Benchmark for TmAu2 (I4/mmm)

### Lattice constant a
| source | value | notes |
|---|---|---|
| DFT-PBEsol | 3.635 Å | calculated |
| hybrid DFT (HSE06) | 3.672 Å | calculated |
| DFT (LDA) | 3.596 Å | calculated |
| vdW-DF-cx | 3.64 Å | calculated |
| revTPSS | 3.631 Å | calculated |
| BEEF-vdW | 3.726 Å | calculated |
| r2SCAN+rVV10 | 3.645 Å | calculated |
| DFT (r2SCAN) | 3.67 Å | calculated |
| AM05 | 3.631 Å | calculated |
| rev-vdW-DF2 | 3.669 Å | calculated |
| PBE0 | 3.671 Å | calculated |
| DFT-PBE | 3.702 Å | calculated |
| vdW-DF2 | 3.839 Å | calculated |
| BLYP | 3.795 Å | calculated |
| lab | 3.648 Å | MoSi2 type |
| lab | 3.644 Å | diffraction |

### Volume
| source | value | notes |
|---|---|---|
| DFT-PBEsol | 19.49 Å³/atom | calculated |
| DFT-PBE | 20.53 Å³/atom | calculated |
| DFT (r2SCAN) | 20 Å³/atom | calculated |
| hybrid DFT (HSE06) | 20.09 Å³/atom | calculated |
| r2SCAN+D4 | 19.79 Å³/atom | calculated |
| B3LYP | 21.18 Å³/atom | calculated |
| PET-OMat (a learned potential that was trained on PBE), at its own relaxed structure and not DFT's | 20.51 Å³/atom | calculated |
| PBE+D3 | 19.72 Å³/atom | calculated |
| rVV10 | 21.05 Å³/atom | calculated |
| SevenNet-l3i5 (machine-learned potential) | 20.66 Å³/atom | calculated |
| optB86b-vdW | 19.95 Å³/atom | calculated |
| DFT (LDA) | 18.87 Å³/atom | calculated |
| revPBE+D3 | 19.46 Å³/atom | calculated |
| HSE06+D3 | 19.02 Å³/atom | calculated |
| lab | 19.69 Å³/atom | diffraction |

### Lattice constant c
| source | value | notes |
|---|---|---|
| RPBE | 9.074 Å | calculated |
| vdW-DF-cx | 8.879 Å | calculated |
| DFT (r2SCAN) | 8.91 Å | calculated |
| DFT-PBE | 8.988 Å | calculated |
| MS2 | 8.85 Å | calculated |
| revPBE+D3 | 8.891 Å | calculated |
| DFT-PBEsol | 8.849 Å | calculated |
| AM05 | 8.854 Å | calculated |
| HSEsol | 8.852 Å | calculated |
| HSE06+D3 | 8.825 Å | calculated |
| OFR2 | 8.851 Å | calculated |
| PBE0 | 8.945 Å | calculated |
| hybrid DFT (HSE06) | 8.944 Å | calculated |
| DFT (LDA) | 8.758 Å | calculated |
| lab | 8.9 Å | MoSi2 type |
| lab | 8.896 Å | diffraction |